Computed values

When CdHgSSe [Pmm2, no. 25] ((001) plane strained biaxially by +3.6%, remaining dimensions unchanged) is calculated with PBE, the total energy per atom referenced to zero strain is 20.18 meV per atom and the avg. in-plane stress (+ = tension) is 3.064 GPa.

When GaN (biaxially strained by +0.8% in the (11-20) plane) is calculated with PBE0@PBE, the calculated bandgap energy is 3.70 eV. Experiment gives unstrained GaN (2H, P63mc) a band gap of 3.39 eV (direct).

When Ag2GeIn2S6 [Cc, no. 9] is calculated with PBEsol, the harmonic average of the effective mass of holes over crystal directions is 0.932 m_e.

When Sn [Ia-3] is calculated with PBE, the volume is 33.3 A^3/atom. In the lab, Sn (I41/amd) shows a volume of 27.05 Å³/atom (diffraction).

When Cd2SeTe [P3m1] is calculated with HSE06@PBE, the calculated smallest valence-to-conduction band gap at the same k-point is 0.809 eV.

When GaInP2 [P3m1, no. 156] (shear strain of +5.4% between the [1-100] and [11-20] directions) is calculated with PBE0@PBE, the calculated smallest valence-to-conduction band gap at the same k-point is 1.931 eV. In experiments on unstrained GaInP2 (alloy, F-43m), the band gap is 1.9 eV (295 K).

When FePd6In [P4/mmm] is calculated with PET-OMat-S (machine-learned potential), the min. optical phonon freq. at Γ (imag. as negative) is 92.79 1/cm.

When BaO6PbZr2 [Amm2, no. 38] (under 12 GPa pressure) is calculated with PBEsol, the average electron effective mass is 0.58 m_e.

We ran PBE0 on cubic Br3CsPb [Pm-3m, no. 221] (-2.4% uniaxial deformation along [111]) and found that its calculated bandgap energy is 2.90 eV.

When O4SiTi [P2, no. 3] (+1.5% uniaxial deformation along [001]) is calculated with PBEsol+U, the calculated bandgap energy is 4.27 eV.

We ran PBE on TiW2NbSi4 [Pmm2] (+1.6% uniaxial strain along [100]) and found that its largest Si–ligand distance in the first coordination shell is 3.064 Å and its strain averaged over the two transverse directions is -0.491 %.

We ran HSE06@PBE on M'-type O4TaY and found that its calculated bandgap energy is 5.94 eV. In the lab, O4TaY (P2/c) shows an optical gap of 5.1 eV (at an unstated temperature, from absorption and luminescence, on a powder).

We ran PET-OMat-S (machine-learned potential) on MgMnZnN3 [Cc] (+1.2% biaxial strain in the (100) plane) and found that its volume is 11.9 A^3/atom.

When rutile HfO2 is calculated with PBEsol, the E_f is -3.58 eV atom⁻¹. When HfO2 (monoclinic, P21/c) is measured, the formation enthalpy is -1144.7 kJ/mol (298 K).

When H5Ti4 [P-42m, no. 111] (biaxially strained by -3% in the (001) plane) is calculated with SCAN, the calculated bandgap energy is 0.00 eV.

When In3As2Sb [I-4m2] is calculated with PET-MAD-S 1.6 (machine-learned potential), the isotropic shear modulus μ (Hill approximation) is 23.31 GPa, the polycrystalline Young's modulus (Hill) is 60.69 GPa, the elastic tensor component C11 is 86.79 GPa, the elastic tensor component C12 is 24.57 GPa, the elastic tensor component C13 is 41.27 GPa and the elastic tensor component C33 is 71.33 GPa.

We ran LAK on NiRu [R-3m, no. 166] (biaxially strained by +1% in the (0001) plane) and found that its density of states within about 0.2 eV of the Fermi energy is 1.187 states/eV per atom, its mean Fermi speed is 4.116 10⁵ m/s, its total energy per atom referenced to zero strain is 4.187 meV per atom and its avg. in-plane stress (+ = tension) is 5.002 GPa.

When N2ScY [P4/mmm, no. 123] is calculated with r²SCAN (remark: doubtful), the average electron effective mass is 0.23 m_e.

We ran HSE06@PBE on Al2Ga3InP6 [Cm, no. 8] and found that its calculated smallest valence-to-conduction band gap at the same k-point is 2.125 eV.

When In4AsN3 [P-43m] (+1.5% uniaxial strain along [111]) is calculated with PET-MAD-S 1.6 (machine-learned potential), the volume is 18.5 A^3/atom.

We ran PBEsol on Pb3SeTe4Zn2 [C2/m, no. 12] (+0.8% uniaxial deformation along [100]) and found that its volume is 30.0 A^3/atom.

We ran PBE+U on Zn2SSe [P3m1] (+0.5% biaxial strain in the (0001) plane) and found that its calculated smallest valence-to-conduction band gap at the same k-point is 1.710 eV.

We ran r²SCAN on Mo3N4W [P-3m1, no. 164] and found that its density of states within about 0.2 eV of the Fermi energy is 0.341 states/eV per atom.

When GaP [R-3m, no. 166] (under 12 GPa pressure) is calculated with r²SCAN+D3(BJ), the average electron effective mass is 0.28 m_e. In the lab, GaP (F-43m) shows an electron mass of 0.25 m_e (n-type, cyclotron mass, B along [100], pulsed-field cyclotron resonance).

When GaIn4Sb5 [Imm2, no. 44] (-1.2% uniaxial deformation along [001]) is calculated with r²SCAN (remark: doubtful: the gap is so narrow that the bands may be crossed or inverted), the calculated smallest valence-to-conduction band gap at the same k-point is 0.055 eV. In the lab, unstrained Ga0.2In0.8Sb (alloy, F-43m) shows a band gap of 0.23 eV (polycrystal, 300 K, electrical and optical).

When Cs2I6MnNi [P-3m1, no. 164] (-3.6% uniaxial deformation along [1-100]) is calculated with PET-OMat-S (machine-learned potential), the total energy per atom referenced to zero strain is 2.258 meV per atom and the σ_uniaxial (tensile > 0) is -0.574 GPa.

When Mn4NaO12V3 [Im-3, no. 204] is calculated with r²SCAN, the magnetic moment per atom is 1.00 μB/atom.

We ran GFN1-xTB (tight binding) on GeN8Si5 [Pm, no. 6] (+3% uniaxial deformation along [010]) and found that its volume is 11.7 A^3/atom.

When CaIn2Si2 [P4mm, no. 99] is calculated with PBEsol, the min. optical phonon freq. at Γ (imag. as negative) is 43.69 1/cm.

When O8RhSbSr4 [C2/m, no. 12] (+1.5% uniaxial deformation along [010]) is calculated with PBEsol (remark: doubtful), the density of states within about 0.4 eV of the Fermi energy is 0.132 states/eV per atom.

We ran PBE on Cl6K2WZr [P-3m1, no. 164] and found that its volume is 26.3 A^3/atom.

When Hf2N2O [I4/mmm, no. 139] is calculated with PET-OMat-S+D3(BJ) (machine-learned potential), the isotropic shear modulus μ (Hill approximation) is 37.47 GPa and the polycrystalline Young's modulus (Hill) is 104.5 GPa.